DFT results

Within DFT (LDA), NaHF2 (space group R-3m) is found to have a theoretical minimum direct band gap of 6.939 eV.
Within GW (G₀W₀@PBE), zinc blende ZnS (space group F-43m) (shear strain of +2.25% between the [001] and [110] directions) is found to have a theoretical minimum direct band gap of 3.316 eV. Experiment gives unstrained ZnS (sphalerite, F-43m) a band gap of 3.6 eV (at Γ).
ordered Sc0.5Al0.5N (space group P3m1) ((0001) in-plane biaxial strain of +0.8%) was studied in DFT (PBEsol), where its relative change in the (0001) interplanar spacing equals -1.323 %.
hexagonal La2O2S was studied in DFT (PBE) (remark: doubtful), where its me* equals 1.06 m0.
TlMg2Y3 (space group P-3m1) was studied in DFT (PBEsol), where its density of states within about 0.4 eV of the Fermi energy equals 0.868 states/eV per atom, its G_Hill equals 28.24 GPa, its polycrystalline Young's modulus (Hill) equals 71.69 GPa, its highest zone-center phonon frequency of the computed cell equals 232.2 cm⁻¹, its mixing energy relative to YTl and YMg in the Pm-3m structure equals -27.26 meV/atom and its VRH Poisson's ratio equals 0.269.
zinc blende AlP ((001) plane strained biaxially by +2%, remaining dimensions unchanged) was studied in RPBE, where its theoretical bandgap equals 1.71 eV. Experiment gives unstrained AlP (cubic, F-43m) a band gap of 2.4 eV (298 K).
Hf2Ge (space group I4/mcm) ((001) in-plane biaxial strain of -2.4%) was studied in DFT (PBEsol), where its lattice parameter along the a axis equals 6.398 angstrom, its c equals 5.325 angstrom, its theoretical density equals 13.09 g cm⁻³, its average nearest-neighbor distance equals 2.727 angstrom, its shortest Ge–neighbor distance in the first coordination shell equals 2.663 angstrom and its maximum first-shell Ge–neighbour separation r_max equals 2.760 angstrom. In the lab, unstrained Hf2Ge (I4/mcm) shows a = 6.596, c = 5.291 Å (polycrystal, X-ray powder diffraction).
Within DFT (PBEsol), TaAl3 (space group Cmmm) (on the lattice of TaW3) is found to have an average nearest-neighbor distance of 2.735 angstrom and an average Al-site bond length (8 nearest neighbors) of 2.761 angstrom.
Within PET-OMat-S (machine-learned potential), LaIrSi3 (space group I4mm) (-2% biaxial strain in the (001) plane) is found to have a strain energy of 9.845 meV/atom and a mean in-plane stress σ∥ (positive = tensile) of -4.511 GPa.
Within DFT (PBEsol), MoPd3 (space group I4/mmm) (on the lattice of NbPd3) is found to have a basal-plane ρe-ph at 300 K of 13.67 micro-ohm cm, a 300 K lattice-scattering resistivity along c of 43.81 micro-ohm cm, an electron-phonon interaction constant lambda of 0.341 and a conduction-electron mean free path at 300 K of 6.357 nm.
ScYAl2N4 (space group P4mm) was studied in MS2, where its atomic volume equals 11.0 A^3/atom.
rutile ZnF2 (at a pressure of 4 GPa) was studied in DFT (PBEsol) (remark: without LO-TO splitting), where its top zone-centre optical mode equals 537 cm⁻¹. Experimentally, ZnF2 (P42/mnm) at ambient pressure has a highest zone-centre phonon of 522 cm⁻¹ (polarized Raman scattering at room temperature).
Within rSCAN, InScN2 (space group P-4m2) (on the lattice of InGaN2) is found to have a theoretical bandgap of 1.91 eV.
Within DFT (PBEsol), Ni2LaB2C (space group I4/mmm) is found to have an atomic volume of 11.4 A^3/atom.
Within MACE-MPA-0+D3(BJ) (machine-learned potential), BeCdSSe (space group P3m1) is found to have a bulk modulus K of 66 GPa.
Ta (space group Im-3m) was studied in DFT (PBEsol), where its density of states within about 0.4 eV of the Fermi energy equals 1.272 states/eV per atom, its ħω_p (directional average) equals 9.107 eV and its directionally averaged resistivity–mean free path product equals 4.130 10⁻¹⁶ Ω m². Experimentally, it has a plasma energy of 7.2 eV (295 K, Drude fit).